At the DFT (r2SCAN) level, CdOsBr6 (R-3) shows an optical reflectivity at a wavelength of 589 nm of 17.51 %, a n at 589 nm of 2.349, an extinction coefficient at 589 nm of 0.418, a n at 193 nm of 1.652 and an extinction coefficient at 193 nm of 0.887.

At the DFT (r2SCAN) level, ordered Sc<sub>0.2</sub>Al<sub>0.8</sub>N (Immm, orthorhombic) shows an optical reflectivity at a wavelength of 589 nm of 17.79 %, a n at 589 nm of 2.458, an extinction coefficient at 589 nm of 0.000, a n at 193 nm of 2.691 and an extinction coefficient at 193 nm of 0.770. When Sc0.2Al0.8N (wurtzite, P63mc) is measured, the refractive index is 2.124 (film, at 1550 nm, in the basal plane, prism coupling).